Simulation summary

formula	space group	system	theory	result	expt.
ordered W₀.₈Mo₀.₂N	P6̄m2	-	r2SCAN	lattice constant a 2.858 Å; c-axis lattice parameter 14.47 Å; density 14.62 g/cc; average nearest-neighbour interatomic distance 2.180 Å; smallest first-neighbour distance of nitrogen 2.150 Å; longest N–neighbour distance in the first coordination sphere 2.234 Å	-
Ni3PdPt4Pb4	I4mm	+1.5% biaxial strain in the (100) plane	r2SCAN	lattice constant a 5.628 Å; c-axis lattice parameter 13.54 Å; density 14.66 g/cc; average nearest-neighbour interatomic distance 2.679 Å; smallest first-neighbour distance of lead 2.733 Å; longest Pb–neighbour distance in the first coordination sphere 3.084 Å	-
CuIn₄O₇	C2/m	at 4 GPa	r2SCAN	lattice constant a 11.76 Å; b 3.670 Å; c-axis lattice parameter 9.116 Å; density 6.797 g/cc; average nearest-neighbour interatomic distance 2.008 Å; smallest first-neighbour distance of indium 2.035 Å	-
LiHf2Cl6	P-31m	at 2 GPa	r2SCAN	lattice constant a 5.937 Å; c-axis lattice parameter 6.072 Å; density 5.167 g/cc; average nearest-neighbour interatomic distance 2.464 Å; smallest first-neighbour distance of lithium 2.447 Å; longest Li–neighbour distance in the first coordination sphere 2.447 Å	-
Nb2MnTe4	C2/m	spins parallel	PBEsol	lattice constant a 14.63 Å; b 3.663 Å; c-axis lattice parameter 6.730 Å; density 7.709 g/cc; average nearest-neighbour interatomic distance 2.730 Å	-
Cr₂GaN MAX phase	-	-	r2SCAN	lattice constant a 2.914 Å; c-axis lattice parameter 12.74 Å; density 6.657 g/cc; average nearest-neighbour interatomic distance 2.182 Å; min. NN distance for Ga 2.661 Å	a = 2.881 Å (hexagonal), density 6.82 g/cm³ (theoretical density from lattice parameters)
Pb₅Sn₂Te₇	Immm	Immm order with 48% unlike pairs	r2SCAN	lattice constant a 4.589 Å; b 6.490 Å; c-axis lattice parameter 32.14 Å; density 7.518 g/cc; average nearest-neighbour interatomic distance 3.225 Å	-
Ru2TaVO8	Imm2	-	r2SCAN	lattice constant a 6.609 Å; b 6.665 Å; c-axis lattice parameter 5.746 Å; density 7.375 g/cc; average nearest-neighbour interatomic distance 1.928 Å; smallest first-neighbour distance of vanadium 1.833 Å	-
CoPdZn₆	P4/mmm	at 20 GPa	r2SCAN	lattice constant a 3.615 Å; c-axis lattice parameter 7.222 Å; density 9.809 g/cc; average nearest-neighbour interatomic distance 2.512 Å; smallest first-neighbour distance of zinc 2.497 Å; longest Zn–neighbour distance in the first coordination sphere 2.614 Å	-
AsGa₅N₂P₂	Imm2	+1% uniaxial strain along [010]	r2SCAN	lattice constant a 3.651 Å; b 3.689 Å; c-axis lattice parameter 24.84 Å; density 5.098 g/cc; average nearest-neighbour interatomic distance 2.191 Å; smallest first-neighbour distance of phosphorus 2.312 Å	-
C₁₂H₁₂O₄	C2/m	at 3 GPa	r2SCAN+D3(BJ)	lattice constant a 11.92 Å; b 5.851 Å; c-axis lattice parameter 6.028 Å; density 1.740 g/cc; average nearest-neighbour interatomic distance 1.146 Å; smallest first-neighbour distance of hydrogen 1.078 Å	C12H12O4 (C2/m): a = 13.58, b = 6.437, c = 5.895 Å (single crystal, 293 K, single-crystal X-ray diffraction, on the paper's own axes)
A15 AuZr₃	Pm3̄n	-	r2SCAN	lattice constant a 5.510 Å; density 9.343 g/cc; average nearest-neighbour interatomic distance 2.836 Å	a = 5.482 Å (A15)
Co₂FeMnNi₈	P3̄1m	-	r2SCAN	lattice constant a 4.315 Å; c-axis lattice parameter 8.095 Å; density 8.883 g/cc; average nearest-neighbour interatomic distance 2.472 Å	-
AgNiPd₆	P4/mmm	-	PBEsol	lattice constant a 3.861 Å; c-axis lattice parameter 7.679 Å; density 11.68 g/cc; average nearest-neighbour interatomic distance 2.681 Å; smallest first-neighbour distance of nickel 2.665 Å; longest Ni–neighbour distance in the first coordination sphere 2.730 Å	-
CsPrS2	R-3m	-	PBEsol	lattice constant a 4.181 Å; c-axis lattice parameter 23.76 Å; density 4.680 g/cc; average nearest-neighbour interatomic distance 2.986 Å; smallest first-neighbour distance of cesium 3.470 Å; longest Cs–neighbour distance in the first coordination sphere 3.470 Å	a = 4.232, c = 24.054 Å
C₅₂H₄₆O₄	P1̄	-	rVV10	lattice constant a 8.750 Å; b 9.090 Å; c-axis lattice parameter 11.77 Å; density 1.316 g/cc; average nearest-neighbour interatomic distance 1.137 Å; smallest first-neighbour distance of hydrogen 0.996 Å	a = 8.924, b = 9.155, c = 11.963 Å (single crystal, 100 K, single-crystal X-ray diffraction, on the paper's own axes)